At the rev-vdW-DF2 level, Sn3O2I2 in C2/m shows a calculated bandgap energy of 0.98 eV. According to HSE06, fluorite-type PtSn2 in Fm-3m (+1% biaxial strain in the (111) plane) has a V/N of 22.8 Å³/atom. As measured, unstrained PtSn2 (Fm-3m) has a volume of 22.19 Å³/atom (diffraction). At the PET-OMAD-S (machine-learned potential) level, SnGe2Si2C in P1 shows a speed of sound (shear waves, polycrystal) of 3.193 km/s and a Debye characteristic temperature from elastic data of 396.6 K. According to PET-OMat-S+D3(BJ) (machine-learned potential), Sc2O2S in #164 (uniaxial strain ∥ [0001]: -3%) has a ΔE vs. the undeformed cell of 6.833 meV atom⁻¹ and a uniaxial stress (tension positive) of -5.407 GPa. At the PET-OMat-S (machine-learned potential) level, SiGe in #45 shows an E_form of 0.17 eV/atom. At the SG4 level, Hg2Zn4S3Te3 in #156 shows a V/N of 25.4 Å³/atom. According to r²SCAN, NiAs-type NbS (biaxial ε∥ = -3%, (10-10) plane) has an electronic DOS in a window of about ±0.2 eV centered on the Fermi energy of 0.591 states/eV per atom, an average Fermi velocity of 5.660 10⁵ m/s, a ΔE vs. the undeformed cell of 27.92 meV atom⁻¹ and a mean in-plane normal stress in the tension-positive convention of -9.966 GPa. According to HSE06, the Hf-Au-Zn-In compound HfAuZnIn in #216 (remark: doubtful: it includes the strain energy of another functional's geometry) has an E_form of -0.19 eV/atom.